Computed values

DFT (PBEsol) run on ordered SnGe0.5Si1.5N4 (Pm), (001) in-plane biaxial strain of +1% finished: me* = 0.32 m_e
GFN1-xTB (tight binding) run on h-BN, +3% axial strain in the [11-20] direction (remark: without LO-TO splitting) finished: top zone-centre optical mode = 1219 cm-1; vs experiment: unstrained BN (hexagonal, AA' stacking, P63/mmc): highest zone-centre phonon 1367 cm⁻¹ (infrared spectroscopy)